crystal  space group  system  theory  remark  result  experimental value
Cs2ScAgF6  Fm-3m  point defect V_Ag^×, 40-atom cell, μi = μi(pure element)  DFT-PBEsol  -  formation energy 0.93 eV  -
TiCuAl  I4mm  point defect V_Ti^×, 27-atom cell, μi = μi(pure element)  DFT-HSE06  doubtful: it includes the strain energy of another functional's geometry  formation energy 2.34 eV  -
Sr2AgCu3Sb4  P-4m2  point defect V_Cu^× (4-fold site), 30-atom cell, μi = μi(pure element)  optB88-vdW  doubtful: it includes the strain energy of another functional's geometry  formation energy 0.08 eV  -
clausthalite (PbSe)  -  point defect Li_Pb, site fraction 1/16  DFT-PBEsol  -  substitution energy -0.36 eV  -
Ti3Ru8Al5  I4mm  point defect V_Al^× (site 5 of 5), 32-atom simulation cell  r²SCAN+rVV10  -  density of states within about 0.4 eV of the Fermi level 0.747 states/eV per atom  -
MnNi5Ga2  Fmmm  -  DFT-PBEsol  -  net magnetic moment 0.50 μB/atom  -
TiNbCN  I4_1md  -  DFT-PBEsol  -  elastic constant C33 616.3 GPa; elastic constant C44 168.0 GPa; Poisson's ratio (Hill average) 0.224; longitudinal speed of sound in a polycrystal 9.201 km/s; transverse speed of sound in a polycrystal 5.486 km/s; elastic Debye temperature 833.1 K  TiNbCN (alloy, Fm-3m): Poisson's ratio = 0.22 (sound velocity)
Sc4As3Se  Pm-3m  point defect O_i^×, 32-atom cell, μi = μi(pure element)  DFT-r2SCAN  -  formation energy -2.23 eV  -
NaZnSeH  R-3m  point defect Cu_Zn, site fraction 1/8  r²SCAN+D3(BJ)-ATM  -  net spin moment of the cell 1 μB; largest spin moment on one atom 0.332 μB  -
W2SO5  P4mm  -  DFT-HSE06  -  formation energy -1.76 eV/atom  -
TiCo2Al2  R3m  (11-20) face, 8.2 Å slab  DFT-PBEsol  -  work function 3.70 eV  -
Mn2As  F-43m  (110) face, 5.8 Å slab  DFT-PBEsol  doubtful  work function 4.54 eV  -
RuSn3Pb5  Amm2  -  DFT-PBEsol  -  density of states within about 0.4 eV of the Fermi level 0.578 states/eV per atom; shear modulus (Hill average) 13.10 GPa; Young's modulus (Hill average) 36.31 GPa; highest zone-centre vibration of the computed cell 171.2 cm⁻¹; Poisson's ratio (Hill average) 0.386; longitudinal speed of sound in a polycrystal 2.612 km/s  -
Mg2PbS3  P-3m1  -  DFT-HSE06  -  mean electron effective mass 0.39 m_e  -
GaAs  P4_2/mnm  (100) face, 13.8 Å slab  r²SCAN+D3(BJ)  -  electron affinity 3.93 eV  GaAs (F-43m): electron affinity = 4 eV (single crystal, (100) face, photoemission yield spectroscopy)
MgTe  F-43m  point defect Sn_Mg, site fraction 1/27  DFT-r2SCAN  -  calculated widest gap near the Fermi level 1.683 eV; calculated gap between filled and empty levels 1.683 eV  undoped MgTe (F-43m): band gap = 3.5 eV (quoted in the Experimental column of Table 1)
Cu2Cr3SbS8  R-3m  point defect V_Cu^×, 28-atom simulation cell  DFT-PBEsol  -  density of states within about 0.4 eV of the Fermi level 0.439 states/eV per atom; spin polarisation near the Fermi level 56.24 %; net spin moment of the cell 14.99 μB; largest spin moment on one atom 2.488 μB  -
rock-salt ScS  Fm-3m  point defect B_S, site fraction 1/16  TM  doubtful: it includes the strain energy of another functional's geometry  substitution energy 2.19 eV  -
MgAl3Sc2Cd2  Immm  -  DFT (LDA)  -  density of states within about 0.4 eV of the Fermi level 0.493 states/eV per atom  -
Ag2V3S6Se  P-62m  -  DFT-PBEsol  -  formation energy -0.81 eV/atom  -
LiAgPbMnCl6  R3  -  DFT-r2SCAN  -  bulk modulus 29 GPa  -
SrMn2F6  C2/m  point defect Zn_Mn, site fraction 1/8  r²SCAN+rVV10  not the ground state  net spin moment of the cell 35 μB; largest spin moment on one atom 4.371 μB  -
CaMgAg5  I-4m2  -  DFT (LDA)  doubtful: it includes the strain energy of another functional's geometry  formation energy -0.21 eV/atom  -
Ca3Pt4Ga2  C2/m  (001) face, 16.9 Å slab  vdW-DF-cx  -  work function 2.41 eV  -
Y2Pt5Si2  P4/mmm  Ca substituting for Y (12-fold site), 1 in 8  HSEsol  -  density of states within about 0.4 eV of the Fermi level 0.315 states/eV per atom  -
Ru3PtGa4  R-3m  (10-10) surface, 6.1 Å film  DFT-PBEsol  -  density of states within about 0.2 eV of the Fermi level 0.896 states/eV per atom  -
Zr4NO  I4_1md  (110) face, 5.4 Å slab  DFT-r2SCAN  -  work function 3.52 eV  -
Hf2ZrSnSe3S5  P1  -  rev-vdW-DF2  -  energy of mixing from Hf2ZrSnSe8 and Hf2ZrSnS8 in the C2/m structure -4.173 meV/atom  -
Cs2PtP2  C2/c  point defect Se_P, site fraction 1/12  DFT-HSE06  -  calculated gap between filled and empty levels 1.060 eV; net spin moment of the cell 1 μB; largest spin moment on one atom 0.270 μB  -
Ni5Pd3Cu4Sn4  Pmmm  -  r²SCAN+rVV10  -  density of states within about 0.4 eV of the Fermi level 0.510 states/eV per atom; energy of mixing from Pd2CuSn and Ni2CuSn in the Pmmm structure 27.62 meV/atom  -
Mo4Pd7Pt  C2  -  DFT-r2SCAN  -  calculated band gap 0.00 eV  -
Hg2SeS  P2_1/m  -  r²SCAN+D3(BJ)  -  volume 26.1 Å³/atom  -